Calculated properties

Formula & Symmetry & System & Functional & Volume [Å³/atom] & measured \\
\hline
AuCd₃ & Pm3̄m & (001)-plane biaxial strain: +0.8% & MACE-MPA-0 (machine-learned potential) & 20.5 & unstrained AuCd3 (P63cm): volume 20.38 Å³/atom (diffraction) \\
L10 FePd & P4/mmm & - & DFT-r2SCAN & 13.7 & - \\
wurtzite ZnO & P6₃mc & - & DFT-r2SCAN & 11.8 & volume 11.90 Å³/atom (293 K, diffraction) \\
ZrSSe & P3m1 & - & PBE+D3(BJ) & 23.1 & - \\